optB88-vdW gives MnPS3 (C2/m, monoclinic) a calculated smallest valence-to-conduction band gap at the same k-point of 1.156 eV. Measurements on it find a band gap of 3.0 eV (monoclinic).
GLLB-SC predicts that MoSeTe (P63mc) (+0.8% biaxial strain in the (0001) plane) has a calculated smallest valence-to-conduction band gap at the same k-point of 1.473 eV.
HSE06 hybrid DFT gives GeSiO4 (P2, monoclinic) a calculated smallest valence-to-conduction band gap at the same k-point of 6.134 eV.
r2SCAN0 predicts that h-ScN (P63/mmc) has a calculated smallest valence-to-conduction band gap at the same k-point of 3.313 eV. In experiments on ScN (rock-salt, Fm-3m), the smallest direct gap is 2.1 eV.
HSEsol gives Mg6SiSnGe (Imm2) (remark: doubtful: the step to a band edge, which was taken from another method's bands, may not hold here) a calculated smallest valence-to-conduction band gap at the same k-point of 0.598 eV.
HSE06@PBE predicts that Zn3MgO4 (Amm2, orthorhombic) (uniaxially strained by -2.4% along [010]) has a calculated smallest valence-to-conduction band gap at the same k-point of 2.971 eV. As measured, Zn3MgO4 (alloy, P63mc) has a band gap of 3.83 eV (film, optical absorption).
PW91 gives B1 NaBr (+1.5% (001) biaxial strain) a calculated smallest valence-to-conduction band gap at the same k-point of 4.034 eV. In the lab, unstrained NaBr (NaCl structure, Fm-3m) shows a band gap of 7.5 eV (approximate value).
PBE0 gives HfSn2SiO8 (Cmm2, orthorhombic) a calculated smallest valence-to-conduction band gap at the same k-point of 4.554 eV.
HSE06@PBE predicts that AlOI (Pmmn, orthorhombic) has a calculated smallest valence-to-conduction band gap at the same k-point of 3.074 eV.
HSE06 hybrid DFT gives AgSbSe2 (P3m1) a calculated smallest valence-to-conduction band gap at the same k-point of 0.743 eV.
DFT (PBE) predicts that GeSi3 (P2/m, monoclinic) (uniaxially strained by -0.5% along [100]) has a calculated smallest valence-to-conduction band gap at the same k-point of 0.422 eV.
HSE06@PBE predicts that GeSi2N4 (P21/m, monoclinic) ([010] axis strained by +2%, remaining dimensions unchanged) has a calculated smallest valence-to-conduction band gap at the same k-point of 5.202 eV.
HSE06 hybrid DFT gives a 2D sheet of SnSSe a calculated smallest valence-to-conduction band gap at the same k-point of 2.127 eV.
HSE06@PBE predicts that α-quartz SiO2 (P3221, trigonal) (+1.2% (0001) biaxial strain) has a calculated smallest valence-to-conduction band gap at the same k-point of 7.778 eV. Experimentally, unstrained SiO2 (P42/mnm) has an optical gap of 8.75 eV (single crystal, 290 K, optical absorption threshold).
PBE+D3(BJ) predicts that 3R-MoSSe (R3m) (+2% biaxial strain in the (0001) plane) has a calculated smallest valence-to-conduction band gap at the same k-point of 1.441 eV.
HSE06@PBE predicts that Ge4S2SeTe (Pm) (+3% biaxial strain in the (001) plane, other dimensions held) has a calculated smallest valence-to-conduction band gap at the same k-point of 1.294 eV.